eulytine (Bi4Si3O12) by BLYP => C33 108 GPa, C44 44.5 GPa, C66 44.5 GPa
NaNO2 [Imm2] by PBE0 (remark: the highest polar mode's) => ωTO(Γ) 1429 cm^-1
LaPO4 [P21/c] by revPBE+D3 => C33 172 GPa, C44 45.1 GPa, C66 44.0 GPa
zircon-type VYO4 by B3LYP (remark: the highest of several in any direction) => zone-center LO phonon frequency 966 cm^-1
dolomite CaMgC2O6 by LAK => incompressibility 104 GPa; vs observed: bulk modulus 94.9 GPa (dolomite, ordered, single crystal, ultrasonic)
half-Heusler BiPtLu by vdW-DF3-opt2 => formation energy per atom -0.96 eV atom⁻¹
CsCl-type GaRu by optB88-vdW => cell length a 3.030 Å; vs observed: a = 3.01 Å (diffraction)
GdFe3(BO3)4 [R32] by PBE, Reuss's bound, as under hydrostatic pressure => incompressibility 148 GPa
monoclinic ZrO2 [P2_1/c, no. 14] by vdW-DF-cx, Reuss's bound, as under hydrostatic pressure => incompressibility 140 GPa; vs observed: bulk modulus 187 GPa (single crystal, average of single-crystal elastic constants from Brillouin scattering)
CuAl2O4 [Fd-3m] by r2SCAN0 => local spin moment on Cu 0.82 μB
tetragonal InAgS2, at the r2SCAN geometry by DD-r2SCANH with spin-orbit coupling => calculated band-gap energy 1.73 eV; vs observed: band gap 1.87 eV (300 K)
cubic BSb by r2SCANh => calculated minimum direct band gap 3.47 eV
monoclinic V3BiPb3O12 [Cc, no. 9], at the r2SCAN geometry by r2SCAN with independent particles and HSE06's gap, where absorption reaches 1 per μm (remark: by direct transitions alone, 0.12 eV above the indirect gap) => calculated Eg,opt 3.83 eV
monazite-(Nd) (NdPO4) by r2SCAN+rVV10 (remark: 4f levels left out) => calculated minimum direct band gap 6.43 eV
ErVO4 [I41/amd] by PBE+D3 => mean atomic volume 13.1 A^3/atom; vs observed: volume 13.17 Å³/atom (diffraction)
rhombohedral TbRbSe2 [R-3m, no. 166] by revPBE => formation energy per atom -1.70 eV atom⁻¹